Mo3NbHf [R3m] (on the lattice of TaNbMo3) was studied in DFT (PBEsol), where its electronic density of states near the Fermi level (within about 0.2 eV) equals 0.668 states/eV per atom, its Drude plasma energy ħω_p averaged over directions equals 6.312 eV, its ħω_p,ab equals 6.558 eV, its c-axis Drude plasma frequency equals 5.789 eV, its direction-averaged ρλ equals 7.724 10⁻¹⁶ Ω m² and its basal-plane ρλ equals 6.925 10⁻¹⁶ Ω m². Within DFT (PBEsol), alumina [R3m] is found to have a V/N of 9 A^3/atom. When Al2O3 (R-3c) is measured, the volume is 8.49 Å³/atom (298 K, diffraction). Within DFT (PBEsol), RbPtO6Cl [P312] (+1% uniaxial strain along [0001]) is found to have a V/N of 15 A^3/atom. Al2CaTe4 [Cccm] was studied in DFT-LDA, where its computed smallest valence-to-conduction band gap at the same k-point equals 1.500 eV. GaIn4N5 [R-3m] was studied in DFT (PBEsol), where its V/N equals 12 A^3/atom. Within WC, CuLuNO [P4/mmm] is found to have an electronic density of states near the Fermi level (within about 0.2 eV) of 0.528 states/eV per atom and a Fermi velocity averaged over the Fermi surface of 3.528 10⁵ m/s. BeMgSe2 [I-42d] was studied in DFT (PBEsol), where its directionally averaged long-wavelength refractive index equals 2.351 and its birefringence (n_e − n_o) equals -0.010. Within HISS, Nb2Mg3O8 [C2/m] (-3% uniaxial strain along [001]) is found to have a minimum optical phonon frequency ω_min at the Γ point (imaginary modes negative) of 127.7 cm-1. Within optB88-vdW, cuprous oxide [Fm-3m] is found to have an electronic density of states near the Fermi level (within about 0.2 eV) of 1.421 states/eV per atom and a Fermi velocity averaged over the Fermi surface of 1.051 10⁵ m/s. copper(I) nitrate [R-3c] was studied in HSE12s, where its computed smallest valence-to-conduction band gap at the same k-point equals 1.883 eV. Nb2Se3 [P21/m] was studied in PET-OMAD-S (machine-learned potential), where its V/N equals 20 A^3/atom. Experimentally, it has a volume of 20.02 Å³/atom (diffraction). Within SG4, Sn5GeSi3C [Cm] (at 0.5 GPa) is found to have an electronic density of states near the Fermi level (within about 0.2 eV) of 0.069 states/eV per atom. RuNiSrGe2 [I-4m2] was studied in DFT (PBEsol), where its bulk elastic modulus equals 90 GPa. Al3ZnLa2 [R-3m] was studied in DFT (PBEsol), where its bulk elastic modulus equals 70 GPa. Within r²SCAN+D3(BJ)-ATM+SOC, ZnCaSi [I41md] is found to have a formation energy of -0.5 eV per atom. Within HSE06 hybrid DFT, TaZr2HfN4 [P2/m] is found to have an electronic density of states near the Fermi level (within about 0.2 eV) of 0.346 states/eV per atom.